{"compound": "orthorhombic Ge2 Si2 Ti2 V1 Zr1", "space_group": "Pmmm", "system": "2/2 superlattice", "method": "DFT-PBE", "cell volume per atom [Å^3/atom]": 16}
{"compound": "orthorhombic Li1 Sb1 Se2", "space_group": "Pmmn", "method": "revTPSS", "cell volume per atom [Å^3/atom]": 23}
{"compound": "rhombohedral Mg3 S4 Se2 Zn3", "space_group": "R3", "system": "2/2 superlattice", "method": "PET-MAD-S 1.6 (machine-learned potential)", "cell volume per atom [Å^3/atom]": 22}
{"compound": "Fe2CuPtNi4", "space_group": "P2/m", "system": "2 + 2 superlattice", "method": "EAM (force field)", "cell volume per atom [Å^3/atom]": 11}
{"compound": "orthorhombic Si4 Ti2 V1 Zr1", "space_group": "Pmmm", "method": "DFT-PBE", "cell volume per atom [Å^3/atom]": 15}
{"compound": "Zn2SeS", "space_group": "P3m1", "system": "4 + 4 superlattice", "method": "PET-OMAD-S (machine-learned potential)", "cell volume per atom [Å^3/atom]": 21}
{"compound": "Co2Cu2AlGaAs2", "space_group": "P21", "system": "2 + 2 superlattice", "method": "DFT-PBE", "cell volume per atom [Å^3/atom]": 14}
{"compound": "monoclinic C2 Ta1 Ti1 V1 W1", "space_group": "Pm", "system": "1/1 superlattice", "method": "DFT-PBE", "cell volume per atom [Å^3/atom]": 13}
{"compound": "Cs4LiAgBi2", "space_group": "Amm2", "system": "2 + 2 superlattice", "method": "DFT-PBE", "cell volume per atom [Å^3/atom]": 46}
{"compound": "tetragonal Au1 Na1 O1 Rb2", "space_group": "P4/mmm", "method": "SevenNet-l3i5 (machine-learned potential)", "cell volume per atom [Å^3/atom]": 30}
{"compound": "monoclinic ordered In0.25Ga0.25Al0.5As0.75Sb0.25", "space_group": "P21", "system": "2/2 superlattice", "method": "DFT-PBEsol", "cell volume per atom [Å^3/atom]": 26}
{"compound": "orthorhombic ordered Zr0.5Ti0.5Si", "space_group": "Pmc21", "system": "4/4 superlattice", "method": "PET-OMat-S (machine-learned potential)", "cell volume per atom [Å^3/atom]": 16}
{"compound": "AlAg", "space_group": "P4/mmm", "system": "1 + 1 superlattice", "method": "WC", "cell volume per atom [Å^3/atom]": 16, "experiment": "AlAg (R-3m): volume 17.18 Å³/atom (diffraction)"}
{"compound": "monoclinic ordered In0.25Ga0.25Al0.5As0.25P0.5Sb0.25", "space_group": "Pm", "system": "3/3 superlattice", "method": "DFT-PBEsol", "cell volume per atom [Å^3/atom]": 24}
{"compound": "tetragonal C1 Hf2 N1", "space_group": "P4/mmm", "system": "3/3 superlattice", "method": "PET-OMat-S (machine-learned potential)", "cell volume per atom [Å^3/atom]": 12}
{"compound": "cubic H2 Sr1", "space_group": "Fm-3m", "method": "PET-OMat-S+D3(BJ) (machine-learned potential)", "cell volume per atom [Å^3/atom]": 16, "experiment": "H2 Sr1 (Pnma): volume 14.93 Å³/atom (293 K, diffraction)"}